Q: What does PBEsol give for antiperovskite Ti3TlC?
A: The density is 8.015 g/cm³, the mean distance to the nearest neighbour is 2.279 Å, the lattice constant a is 4.209 Å and the mean distance from the Tl site to its 12 nearest neighbours is 2.976 Å.
Measurements on it find a = 4.209 Å (cubic antiperovskite).

Task: estimate the vdW-DF2 result for intermetallic Zr2CoNiIn in Cmmm (ε_biax = +0.75% in the (001) plane).
Answer: density of states within about 0.2 eV of the Fermi level 0.658 states/eV per atom

Q: What does GW (G₀W₀@PBE) give for cubic BAs in F-43m (+3.38% shear strain between [001] and [110])?
A: The calculated smallest direct gap is 3.648 eV.
Measurements on unstrained BAs (zinc blende, F-43m) find a smallest direct gap of 4.12 eV (300 K, spectroscopic ellipsometry).

Task: estimate the PET-OMAD-S+D3(BJ) (machine-learned potential) result for α-NaS in P-62m (+2% biaxial strain in the (0001) plane).
Answer: volume 21.5 Å³ per atom
Measurements on unstrained NaS (R-3m) find a volume of 26.23 Å³/atom (diffraction).

Task: estimate the PBE result for Li2In3Sn2Pb in Pmmm.
Answer: longest distance from Pb to its first shell of neighbours 3.357 Å

Task: estimate the PBE result for IrCoGeSi in P21 (ε_biax = +3% in the (001) plane).
Answer: volume 13.4 Å³ per atom

Task: estimate the r2SCAN result for SnGe2Si3N8 in Pm (remark: doubtful: two programs disagree under PBEsol).
Answer: energy of formation -0.57 eV per atom

Q: What does PBE give for ordered Hf0.75Ti0.25N in C2/m (ε_biax = -1.5% in the (010) plane)?
A: The density of states within about 0.2 eV of the Fermi level is 0.371 states/eV per atom, the energy relative to the unstrained cell is 8.257 meV/atom and the mean in-plane stress, positive in tension is -7.996 GPa.

Q: What does rSCAN give for an ultrathin sheet of GaTe (gallium telluride) (uniaxial strain ε_xx = +1.5%, x ∥ shortest lattice vector)?
A: The electron affinity is 3.87 eV.

Q: What does PBE0@PBE give for KAgSiF6 in F-43m?
A: The calculated band gap is 6.27 eV.

Task: estimate the LDA result for simple cubic Sb (under an applied pressure of 1 GPa).
Answer: mean Fermi velocity 16.00 10⁵ m/s

Q: What does r²SCAN+D3(BJ)-ATM+SOC give for In4Te2SeS in P3m1?
A: The volume is 32.0 Å³ per atom.